At the DFT (LDA) level, cobalt (Fm-3m, No. 225) shows a C12 of 215.2 GPa, a C44 of 172.8 GPa, a largest on-site spin moment of 1.630 Bohr magnetons, an isotropic Poisson ratio (VRH) of 0.299, a longitudinal sound speed in the polycrystalline material of 6.663 km/s and a transverse acoustic velocity vT in polycrystalline form of 3.567 km/s. Experiment gives it a C12 of 160 GPa (298 K), a C44 of 92 GPa (298 K) and a Poisson's ratio of 0.337 (β (fcc), 298 K). Experiment gives Co (P63/mmc) a longitudinal speed of sound of 5.732 km/s and a transverse speed of sound of 3.04 km/s (polycrystal). Experiment gives Co (cubic close-packed (fcc), nanocrystalline, Fm-3m) an ordered moment of 1.8 μB (film, 21.6 nm, for Co, 300 K, SQUID magnetometry).
According to DFT (r2SCAN), In3Te2S (I4/mmm) (at 3 GPa) has a lattice parameter along the a axis of 4.236 Å, a c of 17.66 Å, a density of 6.620 g/cm3 and a mean nearest-neighbour (NN) spacing of 2.831 Å.
According to DFT (LDA), cobalt aluminide (Cm, No. 8) has a D(E) averaged from about 0.2 eV below to about 0.2 eV above EF of 0.885 states/eV per atom and a largest on-site spin moment of 0.002 Bohr magnetons.
According to PET-OMAD-S (machine-learned potential), SiGe (Pm, No. 6) (+2% biaxial strain parallel to (001)) has a volume per atom of 22 Å^3/atom.
At the SCAN level, palladium(II) selenide (F-43m, No. 216) shows a calculated energy band gap of 0.0 eV. As measured, PdSe (B34, P42/m) has a band gap of 0.2 eV (polycrystal, thermal gap, n-type).
At the DFT-PBEsol level, LaAg2 (Imma, No. 74) (+1% biaxial strain parallel to (010)) shows a volume per atom of 23 Å^3/atom.
At the DFT (r2SCAN) level, BeCdHgSe3 (P3m1) shows a C13 of 41.58 GPa, a C33 of 121.4 GPa, a C44 of 15.14 GPa, an isotropic Poisson ratio (VRH) of 0.358, a longitudinal sound speed in the polycrystalline material of 3.543 km/s and a transverse acoustic velocity vT in polycrystalline form of 1.666 km/s.
At the SevenNet-0 (machine-learned potential) level, Mo2Rh2Cu (I4mm, No. 107) shows a volume per atom of 15 Å^3/atom.
According to DFT-PBEsol, PbZnSe2 (P3m1, No. 156) has a calculated energy band gap of 0.5 eV.
At the MS2 level, L12 Ni3Ga shows a D(E) averaged from about 0.2 eV below to about 0.2 eV above EF of 0.388 states/eV per atom, an average electron speed at the Fermi level of 3.277 10⁵ m/s, a spin polarization P close to the Fermi level of -45.90 % and a largest on-site spin moment of 0.422 Bohr magnetons.
According to GFN1-xTB (tight binding), InAl2P3 (I-4m2, No. 119) has a volume per atom of 23 Å^3/atom.
According to MS2, Cs2AgYCl6 (Fm-3m, No. 225) has a calculated energy band gap of 4.3 eV.
According to DFT (r2SCAN), Sr2FeI6 (Fm-3m, No. 225) has a volume per atom of 35 Å^3/atom.
According to rSCAN, cubic zirconium nitride has a bulk modulus K of 266 GPa. In experiments on ZrN (Fm-3m), the bulk modulus is 248 GPa.
According to PET-OMAD-S (machine-learned potential), ZrTaC2 (P4/mmm) (+2.25% shear strain between [001] and [110]) (remark: without LO-TO splitting) has a highest phonon wavenumber at q = 0 (without LO–TO splitting) of 642 1/cm.
According to DFT-PBE, a sheet of VSSe (remark: doubtful) has a D(E) averaged from about 0.2 eV below to about 0.2 eV above EF of 0.894 states/eV per atom.